DFT results

We ran r2SCAN meta-GGA on Be$_2$PtO$_3$ in #131 and found that its atomic volume is 8.8 A^3/atom.
When 2H-MoSe$_2$ is calculated with r²SCAN+rVV10, the atomic volume is 20.6 A^3/atom.
We ran DFT (PBEsol) on V$_2$GaB in #194 and found that its atomic volume is 12.2 A^3/atom.
When VBO4 in I-4 is calculated with r2SCAN meta-GGA, the atomic volume is 14.0 A^3/atom.
We ran r²SCAN+rVV10 on Sr$_3$YO$_4$ in #217 and found that its atomic volume is 15.9 A^3/atom.
We ran HSE06 hybrid DFT on MoZnAs$_2$ in #160 and found that its atomic volume is 18.2 A^3/atom.
When rock salt YN in #225 is calculated with r2SCAN meta-GGA, the atomic volume is 14.7 A^3/atom. Experimentally, YN (Fm-3m) has a volume of 14.65 Å³/atom (diffraction).
We ran r²SCAN+rVV10 on MgMoOs2 in Fm-3m and found that its atomic volume is 14.6 A^3/atom.
When Ge$_3$Te$_2$Se in #156 is calculated with r²SCAN+rVV10, the atomic volume is 25.7 A^3/atom.
We ran r²SCAN+U on CaYCrTcO$_6$ in #4 and found that its atomic volume is 11.3 A^3/atom.
When Cu$_3$PSe$_3$S in #8 is calculated with r2SCAN meta-GGA, the atomic volume is 19.6 A^3/atom.
We ran r2SCAN meta-GGA on SrAl$_2$O(BO$_3$)$_2$ in #182 and found that its atomic volume is 13.9 A^3/atom. Experimentally, SrAl2O(BO3)2 (R32) has a volume of 13.84 Å³/atom (diffraction).
When Re$_3$H in #167 is calculated with r2SCAN meta-GGA, the atomic volume is 11.4 A^3/atom.
When CaPbLuTaO6 in P21 is calculated with r2SCAN meta-GGA, the atomic volume is 13.4 A^3/atom.
We ran r2SCAN meta-GGA on RbCu$_2$SbSe$_4$ in #152 and found that its atomic volume is 26.9 A^3/atom.
When Nd$_2$GeSe in #123 is calculated with r²SCAN+rVV10, the atomic volume is 27.1 A^3/atom.
When InGa3Sb4 in P-43m is calculated with r²SCAN+rVV10, the atomic volume is 30.0 A^3/atom.
We ran r2SCAN meta-GGA on Sc$_2$ZrRu$_3$ in #123 and found that its atomic volume is 16.7 A^3/atom.
When Ac$_2$PbSe in #123 is calculated with r²SCAN+rVV10, the atomic volume is 36.2 A^3/atom.
We ran HSE06 hybrid DFT on PtIr$_2$OsP$_4$Te$_4$ in #1 and found that its atomic volume is 18.5 A^3/atom.
We ran r2SCAN meta-GGA on LiGe in Cmcm and found that its atomic volume is 18.3 A^3/atom. When LiGe (I41/a) is measured, the volume is 17.23 Å³/atom (293 K, diffraction).
When Hg$_2$SnP$_2$Se in #119 is calculated with r2SCAN meta-GGA, the atomic volume is 26.7 A^3/atom.
When Ba$_9$Sn$_5$Br$_{16}$ in #156 is calculated with r2SCAN meta-GGA, the atomic volume is 36.9 A^3/atom.
We ran r2SCAN meta-GGA on HfSn(BO$_3$)$_2$ in #2 and found that its atomic volume is 12.3 A^3/atom.